First-principles data

Ga$_{4}$Al$_{2}$N$_{5}$P (Cm), neutral missing Ga atom (site 3 of 4), 36-atom host supercell / hybrid DFT (HSE06) (remark: doubtful) / calculated widest gap near the Fermi level 0.553 eV / net spin moment of the cell 1 μB
rhombohedral Al$_{4}$C$_{3}$ / PBE0 / calculated widest gap near the Fermi level 2.861 eV / calculated gap between filled and empty levels 2.861 eV [observed: band gap 2.3 eV (single crystal, optical absorption)]
RbSbS$_{2}$ (P$\bar{1}$), P on the S site (site 3 of 4), substituted fraction x = 1/16 / hybrid DFT (HSE06) / calculated widest gap near the Fermi level 1.439 eV / calculated gap between filled and empty levels 1.227 eV / net spin moment of the cell 1 μB / largest spin moment on one atom 0.465 μB
Mg$_{2}$CdZn$_{5}$O$_{8}$ (P3m1), neutral missing Zn atom (site 2 of 5), 64-atom host supercell / hybrid DFT (HSE06) / calculated widest gap near the Fermi level 0.665 eV / calculated gap between filled and empty levels 0.475 eV / net spin moment of the cell 2 μB / largest spin moment on one atom 0.509 μB